Simulation summary

| formula | symmetry | system | method | remark | result | measured |
|---|---|---|---|---|---|---|
| Pb4C3Ge | Amm2, orthorhombic | - | DFT (PBEsol) | - | average DOS within approximately ±0.2 eV of the Fermi level 0.194 states/eV per atom | - |
| TiSnGe2O8 | Cmmm, orthorhombic | - | SevenNet-0 (machine-learned potential) | - | Voigt–Reuss–Hill shear modulus 102.5 GPa; Young's modulus E in the Hill approximation 260.5 GPa; Poisson's ratio νH in the Hill approximation 0.272; longitudinal acoustic velocity (polycrystalline average) 7.568 km/s; transverse acoustic velocity vT in polycrystalline form 4.238 km/s; θD from elastic constants 637.9 K | - |
| Ba2Sn3 | Immm, orthorhombic | - | PET-OMat-S (machine-learned potential) | - | mean atomic volume 36.9 Å³ per atom | - |
| PbZnNCl | P3m1, trigonal | (0001) biaxial strain, ε = +3% | HSE06@PBE | - | calculated VBM–CBM gap 1.95 eV | - |
| wurtzite GeC | P6_3mc, hexagonal | - | DFT (PBE) | - | frequency of the lowest Γ-point optical mode (negative values denote imaginary frequencies) 151.9 cm⁻¹; average electronic part of the relative permittivity 8.037; isotropically averaged refractive index n(λ → ∞) 2.835; birefringence (ne − no) 0.061 | - |
| GaAl2B3N6 | P3m1, trigonal | - | DFT (PBEsol) | - | transverse acoustic velocity vT in polycrystalline form 5.909 km/s; θD from elastic constants 966.1 K | - |
| Sn2GeSiO8 | P2/m, monoclinic | (001) biaxial strain, ε = +3% | DFT (PBEsol) | - | lattice constant a 4.681 Å; cell parameter along the b axis 3.099 Å; c lattice constant 8.800 Å; mass density 6.065 g cm⁻³; average nearest-neighbor distance 1.898 Å; minimum distance from O to its nearest neighbors 1.752 Å | - |
| CsKO | F-43m, cubic | (111) biaxial strain, ε = +1.6% | DFT-LDA | - | lattice constant a 6.603 Å; mass density 4.343 g cm⁻³; average nearest-neighbor distance 2.763 Å; minimum distance from O to its nearest neighbors 2.735 Å; largest O–ligand distance in the first coordination shell 2.900 Å; strain perpendicular to the (111) plane -2.841 % | - |
| LuBiAl2O6 | Fm-3m, cubic | - | DFT (PBEsol) | - | mean atomic volume 10.1 Å³ per atom | - |
| Cd3Zn3S5Se | Cm, monoclinic | - | DFT-LDA | - | hole effective mass (harmonic mean over directions) 0.298 m_0 | - |
| wurtzite InP | - | +3% uniaxial strain parallel to [0001] | Vashishta (force field) | - | ΔE vs. the undeformed cell 7.755 meV atom⁻¹; σ_uniaxial (tensile > 0) 3.256 GPa | - |
| hexagonal-diamond Ge | - | (10-10) biaxial strain, ε = +1.2% | DFT (r2SCAN) | without LO-TO splitting | highest optical phonon frequency at Γ 290 cm⁻¹ | unstrained Ge (4-layer polytype, P63/mmc): highest zone-centre phonon 299 cm⁻¹ (powder, Raman) |
| La4Hf3O12 | R-3, rhombohedral | - | DFT (PBEsol) | doubtful: it includes the strain energy of another functional's geometry | ΔHf -3.58 eV/atom | - |
| YP | Fm-3m, cubic | - | DFT (PBE) | - | ΔHf -1.68 eV/atom | formation enthalpy -73.7 kcal/mol (NaCl type) |
| TiS2 | P-3m1, trigonal | - | DFT-LDA | doubtful: it includes the strain energy of another functional's geometry | energy relative to the Fd-3m phase -24.79 meV atom⁻¹ | - |
| Ga4N | Pm-3m | on the lattice of Fe4N | DFT (r2SCAN) | - | average DOS within approximately ±0.2 eV of the Fermi level 0.352 states/eV per atom | - |
| CaZnO2 | P-4m2, tetragonal | (001) biaxial strain, ε = -1.5% | MACE-MPA-0+D3(BJ) (machine-learned potential) | - | ΔE vs. the undeformed cell 2.044 meV atom⁻¹; average in-plane stress (tensile positive) -1.690 GPa | - |
| ordered Ge0.25Si0.75 | P3m1, trigonal | - | GFN1-xTB (tight binding) | without LO-TO splitting | highest optical phonon frequency at Γ 448 cm⁻¹ | Ge0.25Si0.75 (diamond-type random alloy, Fd-3m): highest zone-centre phonon 502 cm⁻¹ (film, 300 K, Raman scattering) |
| InCu7O4 | C2/m, monoclinic | - | revPBE | - | calculated VBM–CBM gap 0.54 eV | - |
| Li2CdZnF6 | R3, rhombohedral | (11-20) biaxial strain, ε = -1% | DFT (PBEsol) | - | average electron effective mass 0.53 m_0 | - |
| CdZn5O6 | Amm2 | - | r2SCAN+rVV10 | doubtful: it includes the strain energy of another functional's geometry | ΔHf -1.28 eV/atom | - |
| calcite-type GaBO3 | - | - | DFT (PBE) | without LO-TO splitting | highest optical phonon frequency at Γ 1205 cm⁻¹ | - |
| InGaAl2P4 | Cm, monoclinic | - | PET-OMat-S (machine-learned potential) | - | mean atomic volume 22.1 Å³ per atom | - |
| Rb2KVO8 | I-42m, tetragonal | - | MACE-MPA-0 (machine-learned potential) | - | frequency of the lowest Γ-point optical mode (negative values denote imaginary frequencies) 33.39 cm⁻¹ | - |
| W3ReSe8 | P-6m2 | at 3 GPa | PBE+D3(BJ) | - | lattice constant a 3.235 Å; c lattice constant 24.81 Å; mass density 10.11 g cm⁻³; average nearest-neighbor distance 2.521 Å; minimum distance from Se to its nearest neighbors 2.519 Å; largest Se–ligand distance in the first coordination shell 2.523 Å | - |
| ZrTi3O8 | P-4m2 | - | PET-MAD-S 1.6 (machine-learned potential) | - | mean atomic volume 12.1 Å³ per atom | - |
| Ag | R-3m, rhombohedral | - | DFT-LDA | - | average DOS within approximately ±0.2 eV of the Fermi level 0.274 states/eV per atom; average vF 13.18 10⁵ m/s | - |
| YSc2AlN4 | Cm, monoclinic | - | PET-MAD-S 1.6 (machine-learned potential) | - | Voigt–Reuss–Hill shear modulus 111.7 GPa; Young's modulus E in the Hill approximation 275.7 GPa | - |
| Gd3CuSiS7 | P6_3, hexagonal | - | PBE+U | - | max. atomic spin moment ms 6.860 μB | - |
| double perovskite Ca2MnReO6 | P2_1/c, monoclinic | - | PBE+U | - | ΔHf -2.67 eV/atom | - |
| delafossite-type CuTaN2 | - | (0001) biaxial strain, ε = +1.2% | DFT (r2SCAN) | - | strain perpendicular to the (0001) plane -0.612 % | - |
| ZnGeN2 | P-6m2 | - | DFT-LDA | - | mean atomic volume 12.3 Å³ per atom | ZnGeN2 (Pna21): volume 11.40 Å³/atom (diffraction) |